Computed values

Compound	Symmetry	Method	Result	expt.
RbMnTiO4	P21/m	r²SCAN+U+rVV10	net magnetic moment 0.00 μB/atom	-
MgTiO2	R3m	r²SCANh	theoretical least direct gap 2.28 eV; density 4.64 g/cm³; energy above competing phases 108 meV/atom	-
4H-CdI2	-	HSEsol	net magnetic moment 0.00 μB/atom	-
Co2AlB2	Cmmm	PBE	density 6.12 g/cm³; energy above competing phases 57 meV/atom; cohesive energy 5.53 eV/atom; states at Fermi level 0.59 per eV per atom	-
CaNi(CN)2	R3m	r²SCAN+rVV10	net magnetic moment 0.00 μB/atom	-
Ba2InNbO6	Fm-3m	r2SCAN	theoretical band gap 4.04 eV	-
hexagonal TlNiF3	P6_3/mmc	r2SCAN	largest atomic moment 1.70 μB; magnetisation 0.11 T; lead of parallel spins over the best other order -66 meV per magnetic atom	saturation moment per atom 0.084 μB (6H, 77 K)
NiAs-type CoSe	P63/mmc	r2SCAN	net magnetic moment 0.70 μB/atom	-
Ta2RhIrSn2	P-4m2	r²SCAN+rVV10	formation energy -0.57 eV/atom	-
KFeS2	C2/c	PBE	volume 28.0 Å³/atom	volume 24.80 Å³/atom (diffraction)
ZrNbI5	P-1	HSE06	theoretical band gap 1.42 eV	-
I2O3	Cmcm	r²SCAN+rVV10	formation energy 0.01 eV/atom	-
MgO2	P6/mmm	PBE	formation energy -0.57 eV/atom	MgO2 (Pa-3): formation enthalpy -148.9 kcal/mol (298 K)
LiY2CuSe4	R-3m	r²SCAN, on the structure from r²SCAN, of the electrons alone	refractive index in r2SCAN 2.698; birefringence in r2SCAN 0.175	-
HgGeTeO6	P312	r²SCANh	theoretical least direct gap 3.08 eV; density 7.48 g/cm³; energy above competing phases -19 meV/atom	-
Ac2MnMoO6	P-1	r²SCAN+U	theoretical band gap 1.32 eV	-